Calculated properties

FrAu3S2 [P-3m1, No. 164]
functional: r²SCAN
remark: without LO-TO splitting
highest Γ-point phonon frequency: 329 cm-1

MoW3 [Immm, No. 71], +1% equibiaxial strain in (010)
functional: HSE
D(E) averaged from about 0.2 eV below to about 0.2 eV above EF: 0.344 states/eV per atom
average Fermi velocity: 8.476 10⁵ m/s
E_strained − E_unstrained: 5.440 meV/atom
direction-averaged in-plane stress σip (positive for tension): 5.559 GPa

Sr2CaInC [P4/mmm, No. 123]
functional: GGA-PBEsol
D(E) averaged from about 0.2 eV below to about 0.2 eV above EF: 1.779 states/eV per atom
elastic constant C11: 34.80 GPa
elastic constant C12: 36.72 GPa
elastic constant C13: 24.82 GPa
elastic constant C33: 64.51 GPa
elastic constant C44: 18.64 GPa

BiSeI [P63mc]
functional: rVV10
remark: without LO-TO splitting
highest Γ-point phonon frequency: 167 cm-1
experimental value: BiSeI (Pnma): highest zone-centre phonon 181 cm⁻¹ (film, Raman)

SiS2 [P3221], at 4.5 GPa
functional: GGA-PBEsol
average volume per atom: 18.9 Å³/atom
experimental value: SiS2 (I-42d) at ambient pressure: volume 21.34 Å³/atom (diffraction)

beta-lead(IV) oxide [P42/mnm, No. 136], +1.2% equibiaxial strain in (100)
functional: vdW-DF3-opt1
remark: without LO-TO splitting
highest Γ-point phonon frequency: 597 cm-1
experimental value: unstrained PbO2 (P42/mnm): highest zone-centre phonon 653 cm⁻¹ (Raman)

CdLiVO4 [Cmcm], at 5 GPa
functional: PBEsol+U
average volume per atom: 11.8 Å³/atom

Rb2CdF2I2 [I4/mmm, No. 139]
functional: LDA
theoretical band gap Eg: 2.25 eV

Al2NP [P3m1, No. 156], 7.5 GPa
functional: GGA-PBEsol
lowest zone-centre optic mode frequency (negative when imaginary): 139.3 cm-1

GeNbSi2C3Sn [Cm, No. 8]
functional: HSE
average volume per atom: 15.1 Å³/atom

Ga2BNP2 [Cm, No. 8]
functional: optPBE-vdW
theoretical band gap Eg: 0.40 eV

CoAuCu [P3m1, No. 156]
functional: MS-B86bl
average volume per atom: 13.8 Å³/atom